| Compound | Space group | System | measured | Theory | Remark | Average volume per atom [Å³ per atom] |
|---|---|---|---|---|---|---|
| GST124 (GeSb2Te4) | R-3m | - | - | PET-OMAD-S (machine-learned potential) | - | 29 |
| VNb2TaO8 | P2/m | (100) plane strained biaxially by -0.5% | - | PBE | - | 12 |
| 6R-calcium disilicide | R-3m | - | CaSi2 (P-3m1): volume = 22.25 Å³/atom (diffraction) | PBEsol | - | 21 |
| Ti5CN4 | R-3m | - | - | PBEsol | - | 9 |
| 4H-copper | P63/mmc | - | Cu (Fm-3m): volume = 11.81 Å³/atom (diffraction) | SevenNet-0 (machine-learned potential) | - | 12 |
| HfZr3O8 | Amm2 | - | - | PET-OMat-S (machine-learned potential) | - | 11 |
| In5AlP6 | Pm | (001) plane strained biaxially by -0.5% | - | SevenNet-0 (machine-learned potential) | - | 25 |
| TiMoS5 | Pmn21 | at 2 GPa | - | PBE | - | 21 |
| willemite-II silicon nitride | - | under 10 GPa | Si3N4 (P63/m) at ambient pressure: volume = 10.40 Å³/atom (295 K, diffraction) | PET-MAD-S 1.6 (machine-learned potential) | - | 9 |
| La3TaO7 | C2221 | - | - | PBEsol | - | 15 |
| Cd5ZnSe6 | R3 | - | - | Stillinger-Weber (force field) | - | 27 |
| Co2AlO4 | Imma | - | - | r²SCAN | not the ground state | 10 |
| Fe3Co | R-3m | - | - | PBE | - | 11 |
| Ag3BiO3 | R3c | - | Ag3BiO3 (I41): volume = 15.83 Å³/atom (diffraction) | PBEsol | - | 16 |
| Cd4S2SeTe | Cm | (001) plane strained biaxially by -2% | - | r²SCAN | - | 28 |
| In4Te3 | R-3m | - | In4Te3 (Pnnm): volume = 31.62 Å³/atom (diffraction) | r²SCAN+rVV10 | - | 30 |
| GeSnSi2O8 | P3 | - | - | PBE | - | 19 |
| Au2PbS3 | Cc | - | - | PET-OMat-S (machine-learned potential) | - | 35 |
| NbMoPt4Si6 | Pm | -1.5% [010] uniaxial strain | - | LAK | - | 15 |
| CaZnO2 | P3m1 | -1.5% biaxial strain in the (11-20) plane | - | LDA | - | 14 |
| wurtzite gallium phosphide | - | +0.5% [11-20] uniaxial strain | unstrained GaP (F-43m): volume = 20.24 Å³/atom (diffraction) | GFN1-xTB (tight binding) | - | 23 |
| TiTaSe2Te2 | Pm | - | - | optB88-vdW | doubtful: it relaxed to a cell whose proportions differ from the given one's by over 8% | 26 |
| SrNbO3 | P4/mbm | +1.6% [001] uniaxial strain | unstrained SrNbO3 (Pnma): volume = 13.07 Å³/atom (diffraction) | PET-OMat-S (machine-learned potential) | - | 14 |
| KScNb2O6 | P4/mmm | - | - | PW91 | - | 13 |
| YAl2Ge2 | P-3m1 | - | volume = 20.52 Å³/atom (diffraction) | PBEsol | - | 20 |
| low cristobalite (silica) | - | -2% [110] uniaxial strain | unstrained SiO2 (P41212): volume = 14.36 Å³/atom (301 K, diffraction) | BKS (force field) | - | 13 |
| Na3Ag2V2F13 | C2/m | - | - | PBE+U | - | 13 |
| Nb6CP5 | P2/m | - | - | CHGNet 0.3.0 (machine-learned potential) | - | 16 |
| cubic HfO2 | Fm-3m | - | volume = 11.15 Å³/atom (diffraction) | vdW-DF-C09 | - | 11 |
| BC2N | Pmm2 | +3% [010] uniaxial strain | - | PET-OMat-S (machine-learned potential) | - | 6 |
| SiGe | C2/m | +1.5% biaxial strain in the (100) plane | - | Tersoff (force field) | - | 22 |
| paraelectric lithium niobate | - | (0001) plane strained biaxially by -3% | unstrained LiNbO3 (R-3c): volume = 10.29 Å³/atom (diffraction) | WC | - | 10 |